[HISS] Gd3ScO in Pm-3m, +2.4% biaxial strain in the (001) plane (remark: not the ground state): calculated band gap = 0.00 eV
[HSE06] Ge2ZrTiO8 in Imm2, on the lattice of Hf2ZrTiO8: calculated band gap = 2.74 eV
[HSE06] Hf2CB in I41/amd, on the lattice of Hf2CN: calculated band gap = 0.00 eV
[r2SCAN+SOC] Pt3Pd in Pm-3m: calculated band gap = 0.00 eV
[GGA-PBEsol] NbRuIrCo in Pmmm, +1.6% biaxial strain in the (001) plane: calculated band gap = 0.00 eV
[HSE06] Ac2AsH2Br in P-3m1: calculated band gap = 2.16 eV
[HSEsol] cubic ReO3, at 3 GPa: calculated band gap = 0.00 eV; vs observed: ReO3 (Pm-3m) at ambient pressure: band gap = 0 eV (a metal, no gap)
[DSH] YOCl in R-3m: calculated band gap = 7.57 eV
[HSEsol] ThNBr in P4/nmm: calculated band gap = 3.72 eV
[GGA-PBEsol] AuCd5 in P-62m: calculated band gap = 0.00 eV
[r²SCAN] Zn2TeSe in Cm, +2.4% biaxial strain in the (001) plane, other dimensions held: calculated band gap = 1.56 eV; vs observed: unstrained ZnSe0.5Te0.5 (alloy, F-43m): band gap = 2.12 eV
[DD-r2SCANH] Cs2AuBr in Cmcm, on the lattice of Cs2AuCl: calculated band gap = 1.74 eV